r2SCAN+rVV10 gives CaN₄ (space group I4₁/amd) a density of 2.14 g/cm³, an energy above competing phases of 76 meV/atom, a cohesive energy of 4.65 eV/atom and a states at Fermi level of 0.40 per eV per atom. the study of a defect in HSE06 (with r2SCAN+rVV10's lattice and size correction) gives interstitial H in CuCdBeAlTe4 (space group I-4) a defect's donor level by HSE06, below the conduction-band bottom of 1.71 eV, a defect's acceptor level by HSE06, above the valence-band top of 0.83 eV, a defect's deepest level by HSE06, from the nearer band edge of 0.83 eV and a formation energy of interstitial H⁺ at the valence-band top, from H2 gas, by HSE06 of 1.22 eV. r2SCAN predicts that the Ba₅Ge₃O (112) surface (space group P4/ncc) (remark: on (112), N next to Ba, H to O) has an energy of NH3's fragments side by side in r2SCAN of -0.49 eV. HSE06 predicts that cubic potassium tantalate has a calculated least direct gap of 4.24 eV, a density of 7.03 g/cm³ and an energy above competing phases of -65 meV/atom. When it is measured, the smallest direct gap is 4.35 eV (single crystal, spectroscopic ellipsometry) and the density is 6.97 g/cm³ (perovskite). r2SCAN+rVV10 gives the (011) surface of La3NTe3 (space group Pnma) a surface energy of 0.67 J/m2. r2SCAN gives the (221) surface of LaAgPb2 (space group P4/mmm) a work function of 3.31 eV. r2SCAN predicts that SnGe2Si (space group Pna21) has a volume of 24.6 Å³/atom. HSE06 gives Ba6CaZr(BO3)6 (space group R-3) a calculated least direct gap of 5.97 eV. r2SCANh predicts that CuMg₂₃Cd₇GaO₃₂ (space group Cm) has a calculated band gap with spin-orbit coupling of 1.66 eV, a density of 4.08 g/cm³ and an energy above competing phases of 119 meV/atom. the study of doping limits (r2SCAN, against HSE06's band edges) gives La4O5Se (space group P-3m1) a p-type doping limit above the valence-band top of 0.09 eV and a n-type doping limit below the conduction-band bottom of -0.23 eV. LDA predicts that Rb₂BaSiO₄ (space group C2/m) has a volume of 17.9 Å³/atom. HSE06 (on a learned potential's structures, which DFT didn't relax again where its forces were small, with any size correction from that potential's own relaxations, and in HSE06's lattice) gives monoclinic gallium oxide a migration barrier for interstitial H in all three directions, by HSE06 of 1.28 eV.